First-principles data

Cl4 H2 Zn3 [Fdd2, #43] / DFT-r2SCAN / total magnetic moment per atom: 0.00 μB per atom
Co3O4 [C2/m] / r2SCAN+U+rVV10 / ρ: 5.54 g/cm3 / energy relative to competing phases: 237 meV atom⁻¹ / electronic density of states at the Fermi level N(E<sub>F</sub>): 0.23 per eV per atom; vs observed: Co3O4 (cubic, Fd-3m): density = 6.07 g/cm³ (298 K)
Cu1 Nd1 Se2 [P2<sub>1</sub>/c, #14] / DFT-HSE06 (remark: 4f levels left out) / computed lowest direct bandgap: 1.62 eV
Br6 Ca5 Sn1 [C2/m, #12] / DFT-HSE06 / computed E<sub>gap</sub>: 1.85 eV
Ba1 N2 [C2/c, #15] / r2SCAN+rVV10 / ρ: 5.05 g/cm3
H6 Th1 Ti2 [R-3m, #166] / DFT-PBEsol / formation enthalpy: -0.59 eV per atom
RbClO4 [I41/amd] / DFT-PBE / total magnetic moment per atom: 0.00 μB per atom
As1 Be3 Eu3 Si2 [P-6m2, #187] / r2SCAN+rVV10 / modulus of rigidity: 60.2 GPa / Young's modulus (Y): 140 GPa
Fe3 O6 Ta1 [P1, #1] / r2SCAN+U / total magnetic moment per atom: 0.30 μB per atom
F3 Y1 [I-4, #82] / DFT-r2SCAN / mean atomic volume: 12.2 A^3/atom; vs observed: F3 Y1 (Pnma): volume = 11.95 Å³/atom (diffraction)
La1 Pd5 [P6/mmm, #191] / DFT-PBE / computed E<sub>gap</sub>: 0.00 eV
Co1 F4 Rb1 [Cm, #8] / r2SCAN+U / ρ: 4.11 g/cm3 / energy relative to competing phases: 74 meV atom⁻¹
NaSi2O4(OH)·H2O [Fdd2] / DFT-r2SCAN / total magnetic moment per atom: 0.00 μB per atom
Ge1 Li2 O5 V1 [P4/nmm, #129] / r2SCAN+U (remark: the magnetic order is undecided) / total magnetic moment per atom: 0.00 μB per atom
Cr3 Fe2 O12 [R32, #155], element: Li / r2SCAN+U / average lithium insertion voltage: 3.23 V / gravimetric capacity when filled with Li: 57 mAh/g
F7 Fe1 Tc1 [Cm, #8] / r2SCAN+U / mean atomic volume: 14.2 A^3/atom
Fe4PSe3 [P4mm] / r2SCAN+rVV10 / maximum atomic magnetic moment μ<sub>max</sub>: 2.90 μB / μ<sub>0M</sub>: 0.00 T / magnitude of the spin polarization at the Fermi level: 0.0 % / FM stabilisation energy against the most favourable competing order: -261.3 meV per magnetic atom
K2LaBr5 [Pnma] / DFT-HSE06 / computed lowest direct bandgap: 5.31 eV
BaZn2Ga2 [I4/mmm] / DFT-r2SCAN / mean atomic volume: 21.9 A^3/atom
Be2 Co1 [Fd-3m, #227] / DFT-PBE / formation enthalpy: -0.25 eV per atom
Ni3 Ta1 [Cmcm, #63] / DFT-r2SCAN / total magnetic moment per atom: 0.00 μB per atom
C3 F1 Sc1 Ta4 [P-3m1, #164] / r2SCAN+rVV10 / formation enthalpy: -1.31 eV per atom
Nb1 S2 Sc1 [P6<sub>3</sub>/mmc, #194] / DFT-r2SCAN / modulus of rigidity: 85 GPa / Young's modulus (Y): 212 GPa
Ir1 Os1 W1 [Pnma, #62] / DFT-r2SCAN / total magnetic moment per atom: 0.00 μB per atom